{"formula": "InLiO₂", "sg": "Pna2₁", "xc": "r²SCAN", "shear modulus [GPa]": 27, "elastic modulus (E) [GPa]": 73}
{"formula": "B1 PbSe", "experiment": "shear modulus = 26.2 GPa (isotropic average of measured elastic constants), Young's modulus = 66.9 GPa (clausthalite)", "xc": "r²SCAN", "shear modulus [GPa]": 30, "elastic modulus (E) [GPa]": 74}
{"formula": "CsMn2FeO6", "sg": "C2/m", "xc": "r²SCAN+U", "shear modulus [GPa]": 31, "elastic modulus (E) [GPa]": 80}
{"formula": "SiC", "sg": "Pmn21", "experiment": "SiC (phase not stated): shear modulus = 170 GPa (ceramic, sintered plate, average of nine points, ultrasonic pulse-echo), Young's modulus = 470 GPa (whisker)", "xc": "r²SCAN", "shear modulus [GPa]": 188, "elastic modulus (E) [GPa]": 440}
{"formula": "Al₂Fe₂SiTe₂", "sg": "P2₁/m", "xc": "r²SCAN", "shear modulus [GPa]": 21, "elastic modulus (E) [GPa]": 52}
{"formula": "Ba2VMoO6", "sg": "Fm-3m", "xc": "r²SCAN", "shear modulus [GPa]": 102, "elastic modulus (E) [GPa]": 249}
{"formula": "RbBiO3", "sg": "R-3", "xc": "r²SCAN", "shear modulus [GPa]": 25, "elastic modulus (E) [GPa]": 66}
{"formula": "roquesite (CuInS₂)", "xc": "r²SCAN", "shear modulus [GPa]": 27, "elastic modulus (E) [GPa]": 73}
{"formula": "Ag₂Ge₃Hg₃S₆", "sg": "I-4m2", "xc": "r²SCAN+rVV10", "shear modulus [GPa]": 12, "elastic modulus (E) [GPa]": 33}
{"formula": "MgTe9", "sg": "C2", "xc": "r²SCAN+rVV10", "shear modulus [GPa]": 16, "elastic modulus (E) [GPa]": 40}
{"formula": "PbFCl-type ClNdO", "xc": "r²SCAN+rVV10", "shear modulus [GPa]": 43, "elastic modulus (E) [GPa]": 111}
{"formula": "At₃NaPb", "sg": "Imm2", "xc": "r²SCAN+rVV10", "shear modulus [GPa]": 8, "elastic modulus (E) [GPa]": 21}
{"formula": "BBe₇", "sg": "Fm-3m", "xc": "PBEsol", "shear modulus [GPa]": 55, "elastic modulus (E) [GPa]": 145}
{"formula": "AlAsS", "sg": "P213", "xc": "r²SCAN+rVV10", "shear modulus [GPa]": 61, "elastic modulus (E) [GPa]": 148}
{"formula": "Bi₂Hf₄Ir₃Pt₂ScSn₂Te", "sg": "Imm2", "xc": "r²SCAN", "shear modulus [GPa]": 65, "elastic modulus (E) [GPa]": 169}
{"formula": "BaGeLi₂Se₄", "sg": "I-42m", "xc": "r²SCAN+rVV10", "shear modulus [GPa]": 20, "elastic modulus (E) [GPa]": 51}